DFT results

Task: estimate the r2SCAN result for SnZnBa (Cmcm).
Answer: calculated band gap 0.00 eV

Q: What does r2SCAN give for NiV (Cmmm)?
A: The density of states within about 0.2 eV of the Fermi level is 1.255 states/eV per atom and the mean Fermi velocity is 2.140 10⁵ m/s.

Q: What does DD-RSH-CAM give for Cs2ScInTe4 (C2)?
A: The calculated band gap is 3.33 eV.

Task: estimate the LDA result for GaMoZrHf (P4mm).
Answer: volume 17.5 Å³/atom

Q: What does PBEsol give for Hg<sub>4</sub>CsP<sub>2</sub>As (P4/mmm)?
A: The elastic constant C44 is 4.92 GPa, the Poisson's ratio (Hill average) is 0.385, the longitudinal speed of sound in a polycrystal is 2.048 km/s, the transverse speed of sound in a polycrystal is 0.886 km/s and the elastic Debye temperature is 100.5 K.

Task: estimate the HSE06 result for ordered Sn<sub>0.375</sub>Si<sub>0.125</sub>Ge<sub>0.5</sub> (Cm).
Answer: density of states within about 0.2 eV of the Fermi level 0.037 states/eV per atom

Task: estimate the LDA result for LuCN<sub>2</sub>F (Cmcm).
Answer: volume 10.5 Å³/atom

Task: estimate the PBEsol result for AgPdTi<sub>4</sub> (Cmmm).
Answer: formation energy -0.26 eV/atom

Q: What does HSE06 give for ordered CsCl<sub>0.2</sub>I<sub>0.8</sub> (Immm)?
A: The calculated band gap is 4.89 eV.

Task: estimate the r2SCAN result for huanzalaite (magnesium tungsten oxide) (remark: doubtful: two programs disagree under PBEsol).
Answer: mean lattice thermal conductivity at 300 K 7.558 W/(m K) and mean lattice thermal conductivity at 300 K with a single isotope of each element 7.632 W/(m K)

Q: What does GFN1-xTB (tight binding) give for ordered HfTa<sub>0.5</sub>Nb<sub>2.5</sub>S<sub>6</sub> (P1) (remark: doubtful)?
A: The hole mass (harmonic mean over directions) is 5.215 m_e.

Task: estimate the r2SCAN+SOC result for Ag<sub>2</sub>B (Pnnm) (on the lattice of Pt2B).
Answer: density of states within about 0.2 eV of the Fermi level 0.455 states/eV per atom

Q: What does PBEsol give for Cd2Br5Cl (C2)?
A: The mean electron effective mass is 0.86 m_e.

Q: What does PBEsol give for GaAuTi (F-43m) (remark: without LO-TO splitting)?
A: The highest zone-center phonon frequency is 230 cm-1.

Q: What does r2SCAN give for Cu<sub>3</sub>AsTe<sub>4</sub> (I-42m) (+1% uniaxial strain along [100])?
A: The volume is 26.6 Å³/atom.

Q: What does MACE-MPA-0 (machine-learned potential) give for rubidium (I4/mmm) (remark: doubtful)?
A: The volume is 88.4 Å³/atom.
When Rb (Im-3m) is measured, the volume is 88.14 Å³/atom (77 K, diffraction).

Task: estimate the LDA result for NiCu<sub>2</sub>Ta<sub>4</sub> (Cmmm).
Answer: density of states within about 0.4 eV of the Fermi level 0.867 states/eV per atom and energy of mixing from Ta4Cu3 and Ta4Ni3 in the P6/mmm structure 15.10 meV/atom

Q: What does PET-OMat-S (machine-learned potential) give for ordered Al<sub>0.5</sub>In<sub>0.5</sub>P<sub>0.25</sub>As<sub>0.25</sub>Sb<sub>0.5</sub> (Fmm2) (+2% uniaxial strain along [100], other dimensions held) (remark: without LO-TO splitting)?
A: The highest zone-center phonon frequency is 330 cm-1.

Task: estimate the PBEsol result for Cs2K2OI2 (I4/mmm).
Answer: mean electron effective mass 0.33 m_e

Task: estimate the r2SCAN+SOC result for Al<sub>3</sub>WTi<sub>2</sub> (Cmmm).
Answer: density of states within about 0.2 eV of the Fermi level 0.654 states/eV per atom

Q: What does r2SCAN+D3(BJ) give for Ba3Lu2S6 (I4/mmm)?
A: The lowest optical phonon at the zone centre (negative if imaginary) is 34.50 cm⁻¹, the mean electronic relative permittivity is 4.894 and the long-wavelength refractive index (mean over directions) is 2.212.

Task: estimate the r2SCAN result for SnAg<sub>2</sub>F<sub>6</sub> (P-31m) (on the lattice of Na2SnF6).
Answer: static dielectric constant 8.0

Q: What does PBEsol give for PbCuSc (F-43m) (on the lattice of ScAuPb)?
A: The density of states within about 0.2 eV of the Fermi level is 0.200 states/eV per atom and the mean Fermi velocity is 3.842 10⁵ m/s.

Q: What does r2SCAN give for ordered Cd<sub>0.2</sub>Hg<sub>0.2</sub>Zn<sub>0.6</sub>Te (Imm2)?
A: The formation energy is -0.48 eV/atom.

Q: What does rSCAN give for Co<sub>2</sub>WVSb<sub>2</sub> (P-4m2) (remark: doubtful: it includes the strain energy of another functional's geometry)?
A: The formation energy is 0.06 eV/atom.

Task: estimate the CHGNet 0.3.0 (machine-learned potential) result for Sr6AsN (C2/m) (-3% uniaxial strain along [100], other dimensions held).
Answer: lowest optical phonon at the zone centre (negative if imaginary) 35.27 cm⁻¹

Q: What does HISS give for lead metastannate (Cmcm)?
A: The calculated band gap is 3.75 eV.
Measurements on PbSnO3 (Fd-3m) find a band gap of 2.8 eV (powder, UV-vis diffuse reflectance).

Task: estimate the HSE06 result for In<sub>2</sub>MgGeN<sub>4</sub> (I-42m) (on the lattice of MgIn2SnN4).
Answer: mean distance to the nearest neighbour 2.021 Å and mean distance from the Ge site to its 4 nearest neighbours 1.917 Å

Task: estimate the r2SCAN+D3(BJ) result for InBiS<sub>3</sub> (R-3).
Answer: mean electronic relative permittivity 9.773 and long-wavelength refractive index (mean over directions) 3.126

Q: What does PBEsol give for Nb<sub>2</sub>Ti<sub>2</sub>N<sub>3</sub> (C2/m)?
A: The volume is 11.1 Å³/atom.

Q: What does SG4 give for ordered Cs<sub>0.5</sub>Rb<sub>0.5</sub>LiSe (P4mm)?
A: The bulk modulus is 20 GPa.

Q: What does WC give for KYS2 (R-3m) (+1% biaxial strain in the (11-20) plane) (remark: without LO-TO splitting)?
A: The highest zone-center phonon frequency is 270 cm-1.